Computed values

WNi2 (space group Immm), +2% biaxial strain in the (001) plane / DFT-HSE06 / lowest ω$_{opt}$(Γ) (< 0 if imaginary): 127.9 cm^-1
BaAl2Te4 (space group I422) / DFT-PBEsol / atomic volume: 34.0 A^3/atom [lab value: BaAl2Te4 (P4/nbm): volume 34.77 Å³/atom (diffraction)]
wolframite indium tantalate (space group P2/c, #13) / PET-MAD-S 1.6 (machine-learned potential) / atomic volume: 12.0 A^3/atom [lab value: volume 11.98 Å³/atom (diffraction)]
NbTaC$_2$ (space group P-6m2, #187) / rMS-RPBEl / theoretical VBM–CBM gap: 0.00 eV
HfTe (space group P-6m2, #187), 4 GPa / LAK / atomic volume: 23.2 A^3/atom
Au$_5$AgPt$_2$ (space group I4/mmm, #139), -2% uniaxial deformation along [110] / EAM (force field) / lowest ω$_{opt}$(Γ) (< 0 if imaginary): 45.97 cm^-1
GaMo$_4$C$_2$As (space group P-6m2, #187), at the lattice parameters of V$_4$GaC$_2$As / DFT-PBEsol / bulk resistivity at room temperature: 38.6 μΩ-cm
cuprite (cuprous oxide), +3% uniaxial deformation along [110] / MS0 / atomic volume: 12.9 A^3/atom [lab value: unstrained Cu2O (Pn-3m): volume 12.96 Å³/atom (diffraction)]
Sc$_4$Sb$_3$Se (space group Cmmm, #65) / OFR2 / near-Fermi-level density of states (DOS, window half-width ≈ 0.2 eV): 0.304 states/eV per atom
PbSnIn$_2$ (space group I-4m2, #119), -1% uniaxial deformation along [010] / DFT (LDA) / near-Fermi-level density of states (DOS, window half-width ≈ 0.2 eV): 0.516 states/eV per atom / energy relative to the unstrained structure: 0.102 meV per atom / uniaxial stress (+ tensile, − compressive): -0.196 GPa
MgCaSeS (space group Amm2, #38) / DFT-HSE06 / ΔE$_f$: -1.78 eV per atom
AlPd$_7$ (space group Fm-3m, #225) / EAM (force field) (remark: without LO-TO splitting) / highest phonon wavenumber at q = 0 (without LO–TO splitting): 289 cm^-1
In$_2$Al$_3$P$_4$Sb (space group P1, #1) / DFT-HSE06 / highest phonon frequency at q = 0 for the cell used in the calculation: 433.2 cm^-1 / formation energy referenced to the I-4 phases of In$_5$P$_4$Sb and Al$_5$P$_4$Sb: 4.643 meV per atom
La3AlC (space group Pm-3m) / LAK / atomic volume: 29.4 A^3/atom
AlGa3P3As (space group R3m) / PET-OMat-S (machine-learned potential) / atomic volume: 21.5 A^3/atom
Tl$_3$KBr$_4$ (space group Pm-3m, #221) / DFT-r2SCAN / hole effective mass (harmonic mean over directions): 0.422 m0 / formation energy referenced to the Fm-3m phases of KBr and TlBr: -2.267 meV per atom